Computed values

[PBE+D3(BJ)] Nb2W2S5TeSe2 (No. 6), under +2.25% shear between [010] and [100]: density of states within about 0.4 eV of the Fermi energy = 0.340 states/eV per atom, strain energy = 2.066 meV atom⁻¹, shear stress τ = 1.467 GPa
[PBE] rutile germanium oxide (No. 136), under +1.5% shear between [110] and [001]: electron effective mass = 0.21 m₀
[AM05] K (Im-3m), at 4 GPa: mean atomic volume = 44.9 Å^3/atom; vs experiment: K (Im-3m) at ambient pressure: volume = 72.23 Å³/atom (78 K, diffraction)
[PBE] ordered In0.5Al0.5Sb (No. 156), +2.4% isotropic strain within the (0001) plane: softest optical mode frequency at q = 0 (negative if unstable) = 36.02 cm⁻¹